DFT results

At the DFT-PBEsol level, the cadmium zinc sulfide Cd6ZnS7 [P1, no. 1] shows a lattice constant a of 4.065 Å, a lattice parameter b of 9.127 Å and a c of 9.989 Å.

At the rVV10 level, a two-dimensional (2D) nanosheet of GeSb2Se2Te2 [R3m, no. 160] (1-layer) shows an energy of cleavage of 0.6 J/m².

At the DFT-PBE level, In4AuAg3N4I4 [C2, no. 5] shows a V/N of 25 Å^3/atom.

According to EAM (force field), NiFe [R-3m] has a V/N of 11 Å^3/atom. In the lab, NiFe (P4/mmm) shows a volume of 11.49 Å³/atom (diffraction).

According to revPBE+D3(BJ), a two-dimensional (2D) nanosheet of magnesium lead iodide MgPb3I8 [P2/m, no. 10] (2L) has a conduction band minimum below the vacuum level of 3.2 eV.

At the RPBE level, Zr3CN2 [I4/mmm, no. 139] shows a near-Fermi-level density of states (DOS, window half-width ≈ 0.4 eV) of 0.254 states/eV per atom.

According to DFT-PBE, the (101) surface of phi-AgIn2 [I4/mcm] (4.4 Å film) has an average distance from each atom to its closest neighbor of 2.911 Å, a film thickness (nucleus to nucleus) of 3.261 Å and a shortest interatomic distance of 2.906 Å.

At the DFT-PBEsol level, SnRu2SeS2 [Pc, no. 7] shows a lattice constant a of 6.128 Å, a lattice parameter b of 6.022 Å, a c of 6.117 Å, a ρ of 7.374 g/cm3, an average distance from each atom to its closest neighbor of 2.357 Å and a conventional unit cell angle β of 112.2 degrees.

At the DFT (LDA) level, a (100) film of NiSi (about 10 Å thick, with Al for the outermost Si) shows a near-Fermi-level density of states (DOS, window half-width ≈ 0.2 eV) of 0.434 states/eV per atom.

At the HSE06@PBE level, PbFI [P4/nmm] shows a calculated Eg of 2.5 eV.

According to DFT-r2SCAN, Cl substituting for P in In2TeP [R-3m] (1 in 7) has a ΔE_sub of -1.1 eV.

At the DFT-PBEsol level, a Te atom occupying a Br lattice site (TeBr) in AgCs2SbBr6 double perovskite (1/18 substitution) (remark: doubtful: the cells may differ in a second way, such as a distortion that only some of them made, so their differences needn't come from the stated change) shows a lattice constant a of 11.06 Å and a change in average atomic volume of -0.361 %.

At the DFT-r2SCAN level, a neutral vacancy on the N sublattice (VN) (next to 3 Hf and 3 Ti) in HfTiCN [R3m, no. 160] (32-atom supercell) shows a near-Fermi-level density of states (DOS, window half-width ≈ 0.4 eV) of 0.256 states/eV per atom.

At the DFT-r2SCAN level, the zirconium tungsten silicide ZrWSi [P31m, no. 157] shows a near-Fermi-level density of states (DOS, window half-width ≈ 0.4 eV) of 0.792 states/eV per atom.

According to DFT (LDA), TaSSe [R3m] has a near-Fermi-level density of states (DOS, window half-width ≈ 0.2 eV) of 0.752 states/eV per atom and a Fermi velocity averaged over the Fermi surface of 2.786 10⁵ m/s.

At the r2SCAN+D3(BJ) level, a sheet of rhombohedral Sb2Te3 [R-3m] (2 layers) shows an ionization potential (IP) of 4.8 eV.

At the DFT-PBE level, the WSiC2(11-20) surface [R3m, no. 160] (film thickness 9.3 Å) shows an average distance from each atom to its closest neighbor of 1.905 Å, a film thickness (nucleus to nucleus) of 8.076 Å and a shortest interatomic distance of 1.806 Å.

According to revPBE, RuZrSrBaO6 [F-43m, no. 216] has a magnetic moment of 0.2 μB/atom.

At the rev-vdW-DF2 level, a two-dimensional (2D) nanosheet of TlF-I [P4/nmm, no. 129] (4L) (remark: doubtful) shows a directional harmonic mean hole mass ⟨1/mh*⟩⁻¹ of 1.150 m_0.

According to HSE06@PBE, a neutral vacancy on the Si sublattice (VSi) in SiO2 [Fddd, no. 70] (36-atom supercell) has a calculated largest spacing between adjacent energy levels near the Fermi level of 3.796 eV, a calculated HOMO-LUMO gap of 1.468 eV, a net spin magnetization integrated over the cell of 4 Bohr magnetons and a maximum atom-resolved spin moment of 0.593 Bohr magnetons. Experiment gives undoped SiO2 (phase not stated) a band gap of 9.0 eV (indirect).

At the PBE+D3(BJ) level, the α-CdSO4(100) surface (film thickness 13.1 Å) (remark: doubtful: it includes the strain energy of another functional's geometry) shows an E_surf of 0.6 J/m².

According to HSE03, a neutral Se vacancy (3-fold site) in a sheet of Sb2Se2Te (under +1.5% of biaxial strain in its plane, 35-atom cell) has a calculated largest spacing between adjacent energy levels near the Fermi level of 0.663 eV and a calculated HOMO-LUMO gap of 0.227 eV.

According to DFT-PBEsol, the (010) face of tungsten molybdenum indium arsenide WMoIn2As2 [C2/m, no. 12] (film thickness 8.3 Å) has an electron work function of 4.2 eV.

At the rSCAN level, the rock salt LiCl(110) surface [Fm-3m, no. 225] (film thickness 12.6 Å) shows an ionization potential (IP) of 7.0 eV.